At the PBEsol level, AgInAu₄ (R3) ((0001) biaxial strain, ε = -1%) shows a mean atomic volume of 17 Å³ per atom.

According to PET-OMAD-S (machine-learned potential), Nb₂Ta₃N₅ (Amm2) ((001) biaxial strain, ε = -0.5%) has a mean atomic volume of 11 Å³ per atom.

At the PBE level, CuNiCo₂ (P6̄m2) shows an average DOS within approximately ±0.2 eV of the Fermi level of 0.945 states/eV per atom, a Fermi velocity averaged over the Fermi surface of 3.161 10⁵ m/s, a spin polarization near EF of -66.24 %, a largest atomic spin magnetic moment of 1.683 μ_B, an isotropically averaged Drude plasma energy of 6.046 eV and an intraband plasma frequency ωp (E ∥ ab) of 6.345 eV.

According to r2SCAN, TiZrPb₂O₆ (Fm3̄m) (remark: doubtful) has an average electron effective mass of 0.78 m₀.

According to PET-OMAD-S (machine-learned potential), In₅Y₃N₈ (Cmm2) has a mean atomic volume of 13 Å³ per atom.

According to PBE, rhombohedral In₂O₃ ((0001) biaxial strain, ε = +3.6%) has a strain energy Es of 29.04 meV per atom and an average of the two in-plane principal stresses (tension taken as positive) of 9.691 GPa.

According to r2SCAN, Zn₂ScAu (Fm3̄m) (remark: doubtful: it includes the strain energy of another functional's geometry) has a formation enthalpy of -0.5 eV/atom.

At the PBEsol level, V₂Se₅ (Cmmm) shows a net spin moment of 0.1 Bohr magnetons per atom.

At the Stillinger-Weber (force field) level, Zn₄Hg₄S₃Te₅ (P3m1) (remark: without LO-TO splitting) shows a highest phonon wavenumber at q = 0 (without LO–TO splitting) of 433 1/cm.

According to PBE0, CdZnTe₂ (P4̄m2) ((001) biaxial strain, ε = +3.6%) has a theoretical energy band gap of 2.4 eV.

Experimentally, TiSrO3 (Pm-3m) has a volume of 11.91 Å³/atom (diffraction). According to PBEsol, tausonite (TiSrO₃) has a mean atomic volume of 12 Å³ per atom.

According to PBEsol, CoWP (Pnma) (+0.5% uniaxial strain along [010]) has a mean atomic volume of 12 Å³ per atom.

In experiments on Ni (Fm-3m), the ordered moment is 0.6 μB (for Ni, reduced to saturation at 0 K). At the PBE+SOC level, face-centered cubic Ni shows an average DOS within approximately ±0.2 eV of the Fermi level of 1.579 states/eV per atom, a Fermi velocity averaged over the Fermi surface of 2.897 10⁵ m/s and a largest atomic spin magnetic moment of 0.621 μ_B.

At the MACE-MPA-0 (machine-learned potential) level, TaAsO (P2₁/c) shows a lowest zone-centre optic mode frequency (negative when imaginary) of 15.14 1/cm.

According to optB88-vdW, orthorhombic NiMnGe (Pnma) (uniaxial strain ∥ [010]: +3.6%, transverse dimensions constant) has an average DOS within approximately ±0.4 eV of the Fermi level of 0.569 states/eV per atom, a spin polarization near EF of -33.18 % and a largest atomic spin magnetic moment of 3.053 μ_B.

Measurements on PtTe2 (P-3m1) find a volume of 24.43 Å³/atom (diffraction). According to MACE-MPA-0 (machine-learned potential), 1T-PtTe₂ has a mean atomic volume of 26 Å³ per atom.